| Formula | Symmetry | Case | Method | Remark | Result | experiment |
|---|---|---|---|---|---|---|
| Sr<sub>4</sub>N<sub>2</sub>ClI | R-3m | - | DFT (r2SCAN) | without LO-TO splitting | highest optical phonon frequency at Γ 433 cm^-1 | - |
| IrNiSn4 | P4/mmm | on the lattice of CoNiSn4 | AM05 | - | density of states within about 0.2 eV of the Fermi energy 0.277 states/eV per atom | - |
| CdZnSSe | Pmm2 | - | PET-MAD-S 1.6 (machine-learned potential) | - | cell volume per atom 24 Å³ per atom | - |
| Rb<sub>2</sub>SnBr<sub>6</sub> | I4/m | - | evGW0@r²SCAN | - | calculated band gap 3.8 eV | - |
| LaHI<sub>2</sub> | R3m | - | r²SCAN+D3(BJ) | - | formation enthalpy -1.7 eV atom⁻¹ | - |
| HfTi<sub>2</sub>Al<sub>4</sub> | I4/mmm | - | TM | - | density of states within about 0.2 eV of the Fermi energy 0.711 states/eV per atom | - |
| Cu6BSn2 | Fm-3m | - | DFT (r2SCAN) | - | theoretical density 8.513 g/cc; average nearest-neighbor distance 2.227 Å; lattice constant a 7.890 Å; mean first-shell distance at the Cu site 2.066 Å | - |
| In<sub>3</sub>Al<sub>2</sub>AsSb<sub>4</sub> | R3m | ε<sub>biax</sub> = -1.5% in the (0001) plane, all other strains zero | DFT-PBEsol | - | elastic strain energy 5.364 meV/atom; mean biaxial stress (tension positive) -1.906 GPa | - |
| Ag<sub>2</sub>GaAlS<sub>4</sub> | I-4 | - | DFT-PBEsol | - | Debye temperature from elastic constants 269.7 K | - |
| CaLaNO | R3m | - | PBEsol+D3(BJ) | - | calculated lowest direct bandgap 1.755 eV | - |
| Fe3Ir | Pm-3n | - | DFT (r2SCAN) | - | density of states within about 0.2 eV of the Fermi energy 0.490 states/eV per atom; spin polarization around the Fermi energy -26.04 %; highest spin magnetic moment among all atomic sites 2.992 μB | - |
| La2CuZn | R3m | - | vdW-DF | without LO-TO splitting | highest optical phonon frequency at Γ 187 cm^-1 | - |
| SnHfSi<sub>2</sub>O<sub>7</sub> | C2 | - | AM05 | - | electron effective mass 1.15 m₀ | - |
| NbTi<sub>3</sub>CN<sub>3</sub> | P3m1 | - | DFT (r2SCAN) | - | formation enthalpy -1.2 eV atom⁻¹ | - |
| ScGaAl<sub>2</sub>N<sub>4</sub> | P-42m | - | DFT-PBEsol | - | lowest q = 0 optical phonon frequency ν<sub>opt</sub> (minus sign if imaginary) 206.5 cm^-1; average high-frequency dielectric constant 5.708; long-wavelength refractive index n<sub>∞</sub> averaged over polarisation directions 2.389; birefringence (n<sub>e</sub> − n<sub>o</sub>) 0.015 | - |
| V<sub>2</sub>CP<sub>2</sub> | C2/m | - | rVV10 | - | calculated band gap 0.0 eV | - |
| Mo2Co | I4/mcm | - | EAM (force field) | without LO-TO splitting | highest optical phonon frequency at Γ 347 cm^-1 | - |
| InN | - | under uniaxial strain of -2.4% in the [11-20] direction, other dimensions fixed | GFN1-xTB (tight binding) | - | elastic strain energy 3.766 meV/atom; σ (uniaxial, tension positive) -2.937 GPa | - |
| TiIrCoIn | F-43m | - | SevenNet-l3i5 (machine-learned potential) | without LO-TO splitting | highest optical phonon frequency at Γ 174 cm^-1 | - |
| tetragonal MoO<sub>2</sub> | - | - | DFT (r2SCAN) | without LO-TO splitting | highest optical phonon frequency at Γ 604 cm^-1 | MoO2 (monoclinic, P21/c): highest zone-centre phonon = 740 cm⁻¹ (film, Raman spectroscopy) |
| ZnHfO3 | Amm2 | - | hybrid DFT (HSE06) | - | cell volume per atom 17 Å³ per atom | - |
| Cu<sub>2</sub>CdSnTe<sub>4</sub> | I-42m | - | LC-ωPBE | doubtful | calculated lowest direct bandgap 4.786 eV | - |
| T′-La2CuO4 | I4/mmm | -0.75% biaxial strain in the (100) plane | CHGNet 0.3.0 (machine-learned potential) | without LO-TO splitting | highest optical phonon frequency at Γ 430 cm^-1 | unstrained La2CuO4 (Cmce): highest zone-centre phonon = 684 cm⁻¹ (10 K, infrared reflectance with Kramers-Kronig analysis) |
| Y5SbBi4 | Immm | - | DFT-PBEsol | - | B<sub>0</sub> 61 GPa | - |
| KIrTe<sub>2</sub> | P-3m1 | - | optB88-vdW | - | hole effective mass m<sub>h</sub>* harmonically averaged over directions 1.274 m₀; modulus of rigidity (Hill average) 28.47 GPa; Hill-averaged Young's modulus 71.88 GPa; elastic stiffness c11 104.0 GPa; elastic stiffness c12 37.80 GPa | - |
| AuPt2 | P-3m1 | on the lattice of IrPt2 | LAK | - | density of states within about 0.2 eV of the Fermi energy 1.161 states/eV per atom; Fermi-surface average of v<sub>F</sub> 4.119 10⁵ m/s | - |
| RbKTl<sub>2</sub>Cu<sub>4</sub>Te<sub>4</sub> | C2/m | - | SevenNet-l3i5 (machine-learned potential) | without LO-TO splitting | highest optical phonon frequency at Γ 176 cm^-1 | - |
| ZrTiPd | P4/nmm | +1.6% biaxial strain in the (001) plane, other dimensions held | DFT (r2SCAN) | - | lowest q = 0 optical phonon frequency ν<sub>opt</sub> (minus sign if imaginary) 77.16 cm^-1 | - |
| CoMn<sub>8</sub> | I4/mmm | - | vdW-DF2 | not the ground state; doubtful | density of states within about 0.2 eV of the Fermi energy 1.809 states/eV per atom | - |
| ordered Hf<sub>0.25</sub>Ti<sub>0.75</sub>N | Pmm2 | - | MACE-MPA-0 (machine-learned potential) | - | formation enthalpy -1.7 eV atom⁻¹ | - |
| MgScAgNi | F-43m | on the lattice of MgScPdNi | r²SCAN+rVV10 | - | density of states within about 0.2 eV of the Fermi energy 0.592 states/eV per atom; Fermi-surface average of v<sub>F</sub> 5.800 10⁵ m/s; highest spin magnetic moment among all atomic sites 0.000 μB | - |
| Rb<sub>2</sub>CdF<sub>4</sub> | I4/mmm | - | r²SCAN+D3(BJ)-ATM | - | cell volume per atom 19 Å³ per atom | - |